Calculated properties

## CeRhAs (Pnma)
vdW-DF3-opt2 results
formation energy from the elements: -1.12 eV per atom

## foordite Nb2O6Sn
HSE06 results
formation energy from the elements: -2.43 eV per atom

## C15 Al2Gd
PBE0 results
formation energy from the elements: -0.58 eV per atom

## Ba5In4Te4S7 (Imm2)
B3LYP results
formation energy from the elements: -1.55 eV per atom

## body-centered tetragonal NbO2 (I4_1/a)
B3LYP results
formation energy from the elements: -2.85 eV per atom
experiment: formation enthalpy = -387.8 kcal/mol for Nb2O4, or -2.803 eV/atom (298 K)

## CoF2 (P42/mnm)
PBEsol results
formation energy from the elements: -1.62 eV per atom
experiment: formation enthalpy = -692 kJ/mol (single crystal, 298 K)

## calcium boride (CaB6) (Pm-3m)
HSE06+D3 results
formation energy from the elements: -0.45 eV per atom
experiment: formation enthalpy = -28.6 kcal/mol (298 K)

## potassium copper indium selenide (K2CuIn3Se6) (C2/c)
r²SCAN results
formation energy from the elements: -0.93 eV per atom

## C6CrO6 (Pnma)
optB88-vdW results
formation energy from the elements: -0.83 eV per atom

## C15 Ir2Sc
B3LYP results
formation energy from the elements: -0.93 eV per atom
experiment: formation enthalpy = -198.9 kJ/mol (powder, direct synthesis calorimetry)

## strontium gold silicide (SrAuSi3) (I4mm)
r2SCAN+rVV10, corrected for spin-orbit coupling results
formation energy from the elements: -0.41 eV per atom

## corundum-type Ti2O3 (R-3c)
r2SCAN+rVV10 results
formation energy from the elements: -3.22 eV per atom
experiment: formation enthalpy = -1518 kJ/mol (298 K)